With DFT-PBEsol, we obtain for the (10-10) facet of 2H-SiC [P63mc, no. 186] (H-capped slab of thickness 8.0 Å) an E_vac − E_CBM of 2.1 eV.
With DFT-PBEsol, we obtain for a free-standing 2D crystal of B2PN an E_vac − E_CBM of 3.2 eV.
Calculations on the (100) facet of Ga2InAs3 [Imm2, no. 44] (slab thickness = 10.2 Å) with DFT-PBE yield an E_vac − E_CBM of 4.1 eV.
Calculations on the (110) facet of HfMgN2 [I-42d, no. 122] (slab thickness = 8.6 Å) with HSE06@PBE yield an E_vac − E_CBM of 2.3 eV.
As measured, the (110) surface of ZnSe (F-43m) has an electron affinity of 4.12 eV ((110) face, photoemission ionisation energy minus band gap). Calculations on the (110) facet of zinc-blende ZnSe (slab thickness = 11.9 Å) with DFT-PBEsol yield an E_vac − E_CBM of 4.0 eV.
Experimentally, GaCuSe2 (I-42d) has an electron affinity of 4 eV. With PBE+D3(BJ), we obtain for the (110) facet of chalcopyrite GaCuSe2 (slab thickness = 7.8 Å) an E_vac − E_CBM of 3.9 eV.
With vdW-DF, we obtain for the (11-20) facet of Zn2CdS2Se [P3m1, no. 156] (slab thickness = 7.9 Å) an E_vac − E_CBM of 3.8 eV.
When CaTe (Fm-3m) is measured, the electron affinity is 3.53 eV (temperature dependence of conductivity and thermionic emission). Calculations on the (110) facet of B1 CaTe (slab thickness = 11.1 Å) with DFT-PBEsol yield an E_vac − E_CBM of 3.0 eV.